{"compound": "Ga3NO3", "space_group": "R-3m", "method": "GFN1-xTB (tight binding)", "volume per atom [Å³ per atom]": 11.3}
{"compound": "Zr₂Ir", "space_group": "I4/mcm, #140", "system": "biaxially strained by +1% in the (001) plane", "method": "PET-MAD-S 1.6 (machine-learned potential)", "volume per atom [Å³ per atom]": 20.6}
{"compound": "SnO₂ (tin dioxide)", "space_group": "P3₂21, #154", "measured": "SnO2 (P42/mnm): volume = 11.92 Å³/atom (diffraction)", "method": "PET-OMat-S (machine-learned potential)", "volume per atom [Å³ per atom]": 18.0}
{"compound": "C15 ZrMo2", "space_group": "Fd-3m", "system": "+0.8% biaxial strain in the (001) plane", "measured": "unstrained ZrMo2 (Fd-3m): volume = 17.92 Å³/atom (diffraction)", "method": "PBEsol", "volume per atom [Å³ per atom]": 17.9}
{"compound": "L12 Ni₃Fe", "space_group": "Pm-3m, #221", "measured": "volume = 11.14 Å³/atom (diffraction)", "method": "SCAN", "volume per atom [Å³ per atom]": 10.7}
{"compound": "Pt₃SSe₅", "space_group": "P3m1, #156", "method": "PBE+D3(BJ)", "volume per atom [Å³ per atom]": 19.3}
{"compound": "SmPd₂Ga₂", "space_group": "I4/mmm, #139", "system": "biaxially strained by +1% in the (110) plane", "measured": "unstrained SmPd2Ga2 (I4/mmm): volume = 18.52 Å³/atom (298 K, diffraction)", "method": "LDA", "volume per atom [Å³ per atom]": 18.0}
{"compound": "Pt₅InP", "space_group": "P4/mmm, #123", "system": "biaxially strained by +1.5% in the (001) plane", "method": "PBEsol", "volume per atom [Å³ per atom]": 15.8}
{"compound": "CdZnSeTe", "space_group": "R3m, #160", "system": "biaxially strained by +2.4% in the (10-10) plane", "method": "Stillinger-Weber (force field)", "volume per atom [Å³ per atom]": 28.5}
{"compound": "gamma-silicon nitride", "measured": "Si3N4 (P63/m): volume = 10.42 Å³/atom (diffraction)", "method": "LDA", "volume per atom [Å³ per atom]": 8.2}
{"compound": "cubic Ba₂BiSbO₆", "system": "biaxially strained by +1.2% in the (001) plane", "measured": "unstrained Ba2BiSbO6 (Fm-3m): volume = 15.79 Å³/atom (diffraction)", "method": "r²SCAN", "volume per atom [Å³ per atom]": 16.1}
{"compound": "MgAg₂In", "space_group": "Fm-3m, #225", "method": "PBE", "volume per atom [Å³ per atom]": 19.4}
{"compound": "CoPdB", "space_group": "Ima2, #46", "method": "PBEsol", "volume per atom [Å³ per atom]": 10.0}
{"compound": "Pb₃Si₅", "space_group": "P3m1, #156", "method": "LDA", "volume per atom [Å³ per atom]": 25.0}
{"compound": "HfTiVN₃", "space_group": "I4mm, #107", "system": "biaxially strained by -2.4% in the (001) plane", "method": "MACE-MPA-0 (machine-learned potential)", "volume per atom [Å³ per atom]": 9.9}
{"compound": "BaPbZr₂O₆", "space_group": "Fm-3m, #225", "method": "MACE-MPA-0+D3(BJ) (machine-learned potential)", "volume per atom [Å³ per atom]": 14.9}